HSE06 run on rhombohedral Sb2Te3 [R-3m] (remark: of the electrons alone, at long wavelengths) finished: refractive index = 5.09, birefringence = 2.10 [lab value: refractive index = 9 (trigonal)]
PBEsol run on rhodium triantimonide (RhSb3) [Im-3, cubic] finished: volume = 24.7 Å³ per atom [lab value: volume = 24.59 Å³/atom (diffraction)]
RPBE run on corundum-type Mg4O9Ta2 finished: highest phonon at Γ with LO-TO splitting = 773 cm⁻¹
RPA run on cubic Laves phase Al2Sc, at the r2SCAN geometry finished: cohesive energy = 3.96 eV per atom
G₀W₀@r2SCAN run on antimony selenoiodide (SbSeI) [Pnma, orthorhombic], r2SCAN+rVV10 optimized structure finished: calculated least direct gap = 2.23 eV
HSE06+D3 run on cobalt triantimonide skutterudite finished: bulk modulus = 108 GPa [lab value: bulk modulus = 82 GPa (skutterudite, 298 K, 95% dense)]
BLYP run on Na3VB6O13 [P212121] (remark: it relaxed far from the starting structure) finished: energy of formation = -2.50 eV per atom
r2SCAN run on C15 ZrFe2 [Fd-3m] finished: bulk modulus = 133 GPa [lab value: bulk modulus = 148.2 GPa (C15 Laves, polycrystal, corrected for porosity, ultrasonic pulse-echo)]